DFT results

According to r2SCAN, Rh3Sb (I4/mmm) has a V/N of 15.1 Å^3/atom.

According to LDA+U, CoPt3O6 (Cmmm, No. 65) (under 4 GPa) (remark: not the ground state) has a V/N of 10.6 Å^3/atom.

According to MS2, CsRbK2Au2P2 (Pm, No. 6) has a V/N of 30.3 Å^3/atom.

At the LDA level, Ba2Zn (I4/mmm, No. 139) shows a V/N of 37.8 Å^3/atom.

At the PBEsol level, TiVN (P3m1, No. 156) shows a V/N of 11.1 Å^3/atom.

According to PET-OMAD-S (machine-learned potential), Si5C4Ge (Cm) has a V/N of 11.9 Å^3/atom.

At the r2SCAN+SOC level, Cd2AgZn (P4mm, No. 99) shows a V/N of 18.3 Å^3/atom.

According to r2SCAN, Pd5AuCu2 (I4/mmm) has a V/N of 14.5 Å^3/atom.

At the B1WC level, In2AlN3 (P3m1, No. 156) shows a V/N of 13.5 Å^3/atom.

According to HSE06, RhSn2 (I4/mcm, No. 140) has a V/N of 19.4 Å^3/atom. Experiment gives it a volume of 19.37 Å³/atom (diffraction).

At the r2SCAN level, PdCu5 (Cmmm, No. 65) shows a V/N of 12.1 Å^3/atom.

According to r2SCAN, MgCdPb2As4 (I-4, No. 82) has a V/N of 29.6 Å^3/atom.

At the MACE-MPA-0 (machine-learned potential) level, Hg4Zn2S3Se3 (P3m1, No. 156) shows a V/N of 26.5 Å^3/atom.

At the PBEsol level, CsRb2TcO4 (I-4) shows a V/N of 22.0 Å^3/atom.

At the MACE-MPA-0 (machine-learned potential) level, LuInS2 (P63/mmc, No. 194) shows a V/N of 24.9 Å^3/atom.

At the WC level, B20 RuGe (P213) shows a V/N of 14.3 Å^3/atom.

According to PET-MAD-S 1.6 (machine-learned potential), ordered SnS0.4Se0.6 (I4/mmm, No. 139) has a V/N of 26.4 Å^3/atom.

According to rSCAN, Ga6PAs4Sb (P3m1) has a V/N of 23.4 Å^3/atom.

According to vdW-DF2, Sr4LaZn (P4/mmm, No. 123) has a V/N of 43.9 Å^3/atom.

At the r2SCAN level, RuRh4Ga5 (P4/mmm, No. 123) shows a V/N of 13.5 Å^3/atom.

According to BLYP, hcp Ni has a V/N of 11.5 Å^3/atom. In the lab, Ni (Fm-3m) shows a volume of 10.94 Å³/atom (293 K, diffraction).

According to r2SCAN, Ga2Al2P3Sb (C2, No. 5) (under 1.5 GPa) has a V/N of 21.9 Å^3/atom.

According to LDA, ZrTiSi2O8 (Immm, No. 71) has a V/N of 9.5 Å^3/atom.

At the HSE12s level, Ti3GaAl2 (Cmmm, No. 65) shows a V/N of 15.8 Å^3/atom.